Compound & Space group & System & Method & Remark & Result & experiment \\
\hline
Fr2AuScBr2Cl4 & I4/mmm & - & r2SCAN+SOC & - & computed smallest direct gap 2.634 eV & - \\
Ga$_3$BP$_4$ & P$\bar{4}$m2 & - & DFT (PBEsol) & - & energy of formation -0.25 eV per atom & - \\
Ba$_2$TlO$_3$Br & P4/nmm & - & AM05 & doubtful: the gap is so narrow that the bands may be crossed or inverted & computed band gap 0.14 eV & - \\
Mg$_3$RhCd$_2$ & P4/mmm & - & PBEsol+DMFT & - & computed band gap 0.00 eV & - \\
Ti2Hg & I4/mmm & - & DFT (PBEsol) & - & bulk modulus 120 GPa & - \\
Ta$_3$Mo$_2$ & R$\bar{3}$m & - & r2SCAN meta-GGA & - & lowest optical phonon at the zone centre (negative if imaginary) 139.1 cm⁻¹ & - \\
Al4GaNPAs3 & Cm & - & HSE06 hybrid DFT & - & mean electron mass 0.18 electron masses & - \\
Ti$_4$ZnInO$_2$ & P$\bar{6}$m2 & +1.2% (10$\bar{1}$0) biaxial strain & DFT (PBEsol) & without LO-TO splitting & top optical phonon 498 cm⁻¹ & - \\
Na$_2$Li$_4$AsSb & Pmm2 & - & DFT (PBEsol) & - & volume 20.3 Å³ per atom & - \\
Pb4ZnS3Se2 & I4mm & - & HSE06 hybrid DFT & - & computed smallest direct gap 1.484 eV & - \\
Mg$_3$HgO$_4$ & P$\bar{6}$m2 & - & DFT (PBEsol) & - & elastic constant C44 46.35 GPa; Poisson's ratio (Hill average) 0.432 & - \\
LuZnPO & R$\bar{3}$m & - & DFT-LDA & - & mean electron mass 0.34 electron masses & - \\
AgCuSn & I4mm & - & HSE06 hybrid DFT & - & volume 18.0 Å³ per atom & - \\
strontium orthoplumbate & P2$_1$/m & - & DFT (PBEsol) & doubtful & hole mass (harmonic mean over directions) 2.923 m_e & - \\
La4Pt4SbAs3 & Imm2 & - & DFT-LDA & doubtful: it includes the strain energy of another functional's geometry & energy of formation -1.25 eV per atom & - \\
Lu$_2$InBiO$_6$ & R3 & - & r2SCAN meta-GGA & without LO-TO splitting & top optical phonon 605 cm⁻¹ & - \\
HfTiMnPd & P4mm & - & DFT (PBEsol) & without LO-TO splitting & top optical phonon 301 cm⁻¹ & - \\
monoclinic ScOF & P21/c & - & r2SCAN meta-GGA & - & static permittivity 12.3 & - \\
GaNbO4 & F-43m & - & BLYP & - & shear modulus (Hill average) 16.59 GPa; Young's modulus (Hill average) 46.61 GPa; elastic constant C11 95.08 GPa; elastic constant C12 74.40 GPa; elastic constant C44 22.78 GPa & - \\
silver diphosphide & P2$_1$/c & -1% (100) biaxial strain & PET-OMat-S (machine-learned potential) & - & volume 18.9 Å³ per atom & unstrained AgP2 (P21/c): volume = 18.76 Å³/atom (diffraction) \\
GaAl$_5$N$_5$P & P3m1 & +3% (0001) biaxial strain & HSE06 hybrid DFT & - & computed band gap 0.00 eV & - \\
K$_3$RbBeAs$_2$ & R3m & - & r2SCAN meta-GGA & - & lattice constant a 5.768 Å; lattice constant c 25.79 Å; density 2.424 g/cm³; mean distance to the nearest neighbour 2.819 Å & - \\
Cd$_3$Hg$_2$Se$_5$ & I$\bar{4}$m2 & +2% [100] uniaxial strain & DFT (PBEsol) & - & lowest optical phonon at the zone centre (negative if imaginary) 21.50 cm⁻¹ & - \\
SbB$_3$As$_4$ & P$\bar{4}$m2 & - & DFT (PBEsol) & - & density of states within about 0.2 eV of the Fermi level 0.225 states/eV per atom & - \\
Ga2AlP2As & P3m1 & - & DSH & - & computed band gap 2.24 eV & - \\
PdIn$_6$ & P4/mmm & - & r2SCAN meta-GGA & - & density of states within about 0.2 eV of the Fermi level 0.424 states/eV per atom & - \\
NbCoPb & F$\bar{4}$3m & - & RPA@r2SCAN & - & energy of formation -0.02 eV per atom & - \\
Ba2ZrPdO6 & Fm-3m & - & DFT (PBEsol) & - & volume 13.5 Å³ per atom & - \\
YZrZn$_4$ & F$\bar{4}$3m & - & PET-MAD-S 1.6 (machine-learned potential) & - & bulk modulus 84 GPa & - \\
hafnium dioxide & P4$_2$/nmc & -1.2% (100) biaxial strain & r2SCAN meta-GGA & without LO-TO splitting & top optical phonon 683 cm⁻¹ & unstrained HfO2 (P21/c): highest zone-centre phonon = 773 cm⁻¹ (Raman scattering) \\
A-type lanthanum(III) oxide & - & +3.6% [1$\bar{1}$00]/[0001] shear strain & DFT (PBEsol) & without LO-TO splitting & top optical phonon 441 cm⁻¹ & unstrained La2O3 (P-3m1): highest zone-centre phonon = 408 cm⁻¹ (single crystal, Raman spectroscopy) \\
NiAg$_3$In$_2$ & P$\bar{3}$m1 & - & HSE06 hybrid DFT & - & lowest optical phonon at the zone centre (negative if imaginary) 48.99 cm⁻¹ & - \\